Simulation summary

When MgLaNi2In2 (P-3m1, #164) is calculated with PBEsol, the density of states N(E) averaged over approximately EF ± 0.2 eV is 0.745 states/eV per atom.

When LaFI2 (R3m) is calculated with r²SCAN+D3(BJ), the mean atomic volume is 31.3 A^3/atom.

We ran r2SCAN on MnFe8Ni3 (Pmmm, #47) (at 7.5 GPa) and found that its longest Ni–neighbour distance in the first coordination sphere is 2.460 Å and its relative volume variation is -3.773 %.

We ran PBEsol on Pd4CuGa (C2/m, #12) and found that its mean atomic volume is 13.9 A^3/atom.

We ran HSE06+D3 on Ne (P6_3/mmc, #194) (at 1.5 GPa) and found that its theoretical band gap Eg is 15.08 eV. When Ne (solid, Fm-3m) at ambient pressure is measured, the band gap is 21.4 eV (single crystal).

When LaFeO3 (Pnma, #62) is calculated with PBEsol, the unit cell dimension a is 5.387 Å, the length of lattice vector b is 7.624 Å, the lattice parameter c is 5.447 Å, the D_calc is 7.207 g cm⁻³ and the mean nearest-neighbour (NN) spacing is 2.031 Å. Measurements on it find a = 5.56, b = 7.85, c = 5.56 Å (orthorhombic perovskite, 300 K, Pnma setting, neutron powder diffraction, on the paper's own axes) and a density of 6.631 g/cm³ (perovskite, from unit-cell volume).

When Ba2MgBi2 (Cmc2_1, #36) is calculated with PBEsol, the mean atomic volume is 38.9 A^3/atom.

When Mn2Fe5Pd3 (P2/m) is calculated with MACE-MPA-0 (machine-learned potential), the G_Hill is 66.91 GPa, the E_Hill is 170.3 GPa, the Hill-averaged Poisson ratio is 0.273, the longitudinal sound velocity vl (polycrystalline) is 4.880 km/s, the polycrystalline shear wave velocity is 2.728 km/s and the Debye temperature ΘD from the average sound velocity is 383.7 K.

When PdHgIn4 (P4/mmm, #123) is calculated with LDA, the second-order elastic constant C33 is 86.86 GPa, the second-order elastic constant C44 is 25.10 GPa, the Hill-averaged Poisson ratio is 0.365, the longitudinal sound velocity vl (polycrystalline) is 3.274 km/s, the polycrystalline shear wave velocity is 1.511 km/s and the Debye temperature ΘD from the average sound velocity is 178.6 K.

When ordered Pb2CdSe1.5Te1.5 (Cm, #8) (at 1.5 GPa) is calculated with PBEsol, the unit cell dimension a is 14.17 Å, the length of lattice vector b is 4.310 Å, the lattice parameter c is 12.12 Å, the D_calc is 8.294 g cm⁻³ and the mean nearest-neighbour (NN) spacing is 2.944 Å.

When CS2 (Pbcn, #60) is calculated with RS-DDH, the theoretical band gap Eg is 5.58 eV.

We ran EAM (force field) on Fe3Au8 (C2/m) and found that its mean atomic volume is 15.4 A^3/atom.

When orthorhombic SrRuO3 is calculated with PBEsol+DMFT, the maximum dynamically screened moment of a d shell in the paramagnetic state is 1.196 μB, the largest instantaneous d-shell moment m_inst is 1.851 μB and the quasiparticle mass renormalization is 2.533.

When InBSb2 (P3m1) is calculated with LDA, the density of states N(E) averaged over approximately EF ± 0.2 eV is 0.301 states/eV per atom.

We ran PBEsol on ordered In0.25Al0.75P0.75Sb0.25 (Pmm2, #25) (remark: doubtful) and found that its hole conductivity effective mass (directional harmonic mean) is 0.251 m0.

When Ca3Y (P4/mmm, #123) is calculated with optB88-vdW (remark: doubtful: it includes the strain energy of another functional's geometry), the enthalpy of formation is 0.10 eV per atom.